Calculated properties

Ir-Cu compound IrCu$_{5}$ (C2/m); DFT (PBEsol); atomic volume 11.9 Å³ per atom
KInSn (F-43m); PBE+D3; average DOS within approximately ±0.4 eV of the Fermi level 0.169 states/eV per atom
In$_{4}$NAs$_{3}$ (R3m), (11$\bar{2}$0)-oriented surface, 4.1 Å thick film; DFT (PBEsol); CBM depth below vacuum 3.49 eV
BN (boron nitride) (P$\bar{6}$m2), nanosheet, 2L; HSE06@PBE; calculated direct band gap 5.952 eV; vs measured: BN (hexagonal (h-BN), P63/mmc): smallest direct gap = 6.45 eV (film, doped, 300 K, photocurrent excitation spectroscopy)
InGaN$_{2}$ (indium gallium nitride) (R$\bar{3}$m), (11$\bar{2}$0)-oriented surface, 7.8 Å thick film; DFT (PBEsol); ⟨d$_{NN}$⟩ 2.089 Å; slab thickness d between the centres of the outermost atoms 6.534 Å; shortest nearest-neighbor distance 2.021 Å
CuAlNCl (P3m1), (11$\bar{2}$0)-oriented surface, 9.7 Å thick film; DFT (PBE); CBM depth below vacuum 3.79 eV
Sc$_{2}$CN (P4/mmm); DFT (PBEsol); crystal density 4.076 g/cm^3; ⟨d$_{NN}$⟩ 2.275 Å; average distance between N and its 6 nearest neighbours 2.277 Å; average distance between C and its 6 nearest neighbours 2.277 Å
Y2LuScO6 (R3); mBJ; electron band mass 1.63 m_e
HfSiSe (hafnium silicon selenide) (P4/nmm), biaxially strained by -1% in the (001) plane; DFT (PBEsol); cell parameter a 3.552 Å; cell parameter along the c axis 8.348 Å; vs measured: unstrained HfSiSe (tetragonal, P4/nmm): a = 3.63, c = 8.32 Å
2H-WTe2 (P63/mmc), sheet, 4 layers; rVV10; electron band mass 0.47 m_e
2H-SiGe, (11$\bar{2}$0)-oriented surface, 9.9-Å-thick slab passivated with hydrogen; DFT (PBEsol); calculated bandgap energy 1.28 eV; vs measured: Si0.5Ge0.5 (alloy, amorphous): optical gap = 1.43 eV (film, hydrogenated a-Si,Ge:H, about 50 at.% Ge, magnetron sputtered, Tauc plot)
BaScO$_{2}$I (Cmcm), neutral missing Ba atom, 30 atoms per supercell; hybrid DFT (HSE06); calculated widest DOS gap near the Fermi level E$_{F}$ 2.537 eV; calculated energy gap between occupied and unoccupied states 1.704 eV
Pd$_{2}$Si (dipalladium silicide) (P$\bar{6}$2m); WC; average DOS within approximately ±0.4 eV of the Fermi level 0.218 states/eV per atom
SiC (carborundum) (P3m1), N on the C site (site 4 of 5), N doping level: 5%; DFT (PBEsol); calculated widest DOS gap near the Fermi level E$_{F}$ 1.251 eV; calculated energy gap between occupied and unoccupied states 0.000 eV; vs measured: undoped SiC (6H): band gap = 3.0 eV (approximate value)
SiO$_{2}$ (silicon(IV) oxide) (P1), Sb on the Si site (site 3 of 4), 1 out of 8; HSE06@PBE; calculated widest DOS gap near the Fermi level E$_{F}$ 3.393 eV; calculated energy gap between occupied and unoccupied states 1.858 eV; M$_{tot}$ per cell 1 μB; maximum local spin moment 0.211 μB; vs measured: undoped SiO2 (quartz, P3121): band gap = 9.0 eV (approximate)
HfSnS4 (Imma), (110) surface, 7.7 Å film; PET-MAD-S 1.6 (machine-learned potential); surface energy σ 0.52 J/m^2
CaGa2 (P63/mmc), (10-10) surface, 15.7 Å film; DFT-LDA; calculated bandgap energy 0.00 eV
SrCaTi2O6 (I-42m), (100) surface, 5.4 Å film; DFT (PBEsol); surface energy σ 0.92 J/m^2
LuSi$_{2}$NbO$_{8}$ (I$\bar{4}$m2); SevenNet-l3i5 (machine-learned potential); arithmetic mean of the Voigt and Reuss shear moduli 90.30 GPa; VRH-averaged elastic modulus E 237.6 GPa; C$_{11}$ 377.6 GPa; C$_{12}$ 83.14 GPa; C$_{13}$ 144.5 GPa; C$_{33}$ 456.9 GPa
HfTaNbC$_{3}$ (hafnium tantalum niobium carbide) (I4mm), W on the Nb site, 1 out of 5; MS2; average DOS within approximately ±0.4 eV of the Fermi level 0.313 states/eV per atom
chalcopyrite zinc germanium diphosphide (I$\bar{4}$2d), neutral missing P atom, supercell size: 32 atoms, reference: pure elements; DFT (PBE); ΔE$_{f}$ 1.94 eV
MoN (molybdenum mononitride) (P6$_{3}$/mmc), Bi on the Mo site (site 1 of 2), 1 out of 16; DFT-LDA; average DOS within approximately ±0.4 eV of the Fermi level 0.418 states/eV per atom
SnGeS$_{2}$ (Pmc2$_{1}$), nanosheet, 3L; rVV10; cleavage energy E$_{cl}$ 0.60 J/m^2
Co$_{3}$NiSi$_{8}$ (cobalt nickel silicide) (Cmmm); DFT (r2SCAN); average DOS within approximately ±0.4 eV of the Fermi level 0.252 states/eV per atom
ZrO$_{2}$ (zirconium(IV) oxide) (Pnma), (0 1 0)-oriented surface, 6.8 Å thick film; PBE0@PBE; calculated bandgap energy 6.08 eV; vs measured: bulk ZrO2 (phase not stated): band gap = 5.8 eV (indirect)
GaAl$_{4}$Sb$_{5}$ (gallium aluminum antimonide) (Cm), Hg on the Al site (site 1 of 2), 1 out of 12; DFT (PBE) (remark: doubtful: it includes the strain energy of another functional's geometry); substitutional energy 1.03 eV
wurtzite InN (P63mc); DFT (PBE); atomic volume 16.3 Å³ per atom; vs measured: volume = 15.39 Å³/atom (diffraction)
MgCd$_{2}$Zn$_{2}$Te$_{5}$ (magnesium cadmium zinc telluride) (Imm2); DFT (PBEsol); atomic volume 31.5 Å³ per atom
BiSbSe$_{2}$Te (R3m), nanosheet, 1-layer; r²SCAN+D3(BJ); ⟨d$_{NN}$⟩ 2.896 Å; thickness d from the bottommost to the topmost atom 7.221 Å; cell parameter a 4.155 Å
Zn-Pt compound ZnPt, (001)-oriented slab, thickness ~7 Å, Cd replacing the outermost Pt atoms; DFT (PBEsol); work function φ 4.26 eV
Cd$_{2}$STe (R3m), (11$\bar{2}$0)-oriented surface, 8.9 Å thick film; DFT-LDA; IP 5.65 eV
Co-Rh compound CoRh (P4/mmm); MACE-MPA-0 (machine-learned potential); atomic volume 12.7 Å³ per atom